Benchmark for RbCu2(CN)3·H2O (P21/c)

### Volume
| source | value | notes |
|---|---|---|
| r2SCAN+rVV10 | 14.61 Å³/atom | calculated |
| lab | 15.65 Å³/atom | diffraction |